r2SCAN+D4 gives antimony telluride iodide (SbTeI) (C2/m, No. 12) a volume of 36.3 Å3/atom. In the lab, it shows a volume of 34.63 Å³/atom (diffraction). r2SCAN predicts that TlBa3N3 (P63/m, No. 176) has a volume of 24.4 Å3/atom. r2SCAN gives CeRuN2H (P4/mmm, No. 123) a volume of 10.9 Å3/atom. r2SCAN predicts that ScZrP2 (R-3m, No. 166) has a volume of 18.6 Å3/atom. r2SCAN+rVV10 gives RbHI2 (C2/m) a volume of 35.3 Å3/atom. r2SCAN+rVV10 gives Li3B2 (R-3m) a volume of 13.3 Å3/atom. PBE gives orthorhombic CuS (Cmcm) a volume of 17.2 Å3/atom. Measurements on it find a volume of 16.71 Å³/atom (8 K, diffraction). r2SCAN gives SnCl3 (P312, No. 149) a volume of 33.0 Å3/atom. r2SCAN+rVV10 gives ordered Ga0.5Al0.5Se (R3m, No. 160) a volume of 24.7 Å3/atom. r2SCAN gives BaPtPH (P213) a volume of 18.2 Å3/atom. PBEsol gives LiZr2GaAl4 (P4/mmm) a volume of 16.7 Å3/atom. r2SCAN+rVV10 gives K2PdBi (Cmcm, No. 63) a volume of 32.4 Å3/atom. r2SCAN+rVV10 predicts that Hg2BOF3 (P21/m) has a volume of 15.9 Å3/atom. r2SCAN+rVV10 gives Li3Sr2I7 (C2/m) a volume of 32.8 Å3/atom. r2SCAN gives NiAs-type titanium(II) selenide (P63/mmc, No. 194) (ISPIN = 1) a volume of 17.6 Å3/atom. In experiments on TiSe (P63/mmc), the volume is 17.06 Å³/atom (diffraction). optB86b-vdW gives PbBiTe3 (R3m, No. 160) a volume of 34.1 Å3/atom.